{"compound": "SnHgAg₂S₂Te₂", "space_group": "C2", "system": "substitutional thallium impurity at the mercury site, site fraction 1/4", "method": "r2SCAN", "cell parameter a [Å]": 13.66, "b lattice parameter [Å]": 6.172, "c [Å]": 6.162, "average distance from the dopant site to its 4 nearest neighbors [Å]": 2.896, "ΔV/V (per-atom volumes) [%]": 1.602}
{"compound": "InPS₃Se", "space_group": "P1", "system": "substitutional thallium impurity at the indium site, dopant: Tl, 25%", "method": "HSE06", "cell parameter a [Å]": 5.828, "b lattice parameter [Å]": 5.942, "c [Å]": 6.155, "average distance from the dopant site to its 4 nearest neighbors [Å]": 2.593, "ΔV/V (per-atom volumes) [%]": 0.691}
{"compound": "GdKTe₂", "space_group": "R3̄m", "method": "PBEsol", "cell parameter a [Å]": 4.462, "c [Å]": 24.27, "theoretical density [g/cc]": 5.376, "average nearest-neighbour interatomic distance [Å]": 3.188, "smallest interatomic separation [Å]": 3.092, "experimental value": "a = 4.497 Å (single crystal, single-crystal X-ray diffraction)"}
{"compound": "La2Ni2Ga", "space_group": "Cmmm", "method": "r2SCAN", "cell parameter a [Å]": 3.949, "b lattice parameter [Å]": 13.93, "c [Å]": 3.910}
{"compound": "In₂SbBi", "space_group": "P4̄m2", "system": "substitutional aluminum impurity at the indium site, site fraction 1/16", "method": "r2SCAN", "cell parameter a [Å]": 4.684, "c [Å]": 6.645, "average distance from the dopant site to its 4 nearest neighbors [Å]": 2.742, "ΔV/V (per-atom volumes) [%]": -1.124}
{"compound": "Mn3Fe3Pt2Ni2", "space_group": "P4mm", "method": "PBEsol", "cell parameter a [Å]": 2.717, "c [Å]": 16.57}
{"compound": "NbAlSrO₅", "space_group": "C2/c", "system": "substitutional zinc impurity at the aluminum site, site fraction 1/4", "method": "r2SCAN", "cell parameter a [Å]": 6.905, "b lattice parameter [Å]": 9.198, "c [Å]": 7.489, "average distance from the dopant site to its 4 nearest neighbors [Å]": 1.921, "ΔV/V (per-atom volumes) [%]": 1.655}
{"compound": "Ag₂B₂S₃Se", "space_group": "C2", "system": "substitutional tellurium impurity at the sulfur site (site 2 of 2), site fraction 1/12", "method": "r2SCAN", "cell parameter a [Å]": 10.12, "b lattice parameter [Å]": 5.582, "c [Å]": 5.685, "average distance from the dopant site to its 2 nearest neighbors [Å]": 2.270, "ΔV/V (per-atom volumes) [%]": 2.757}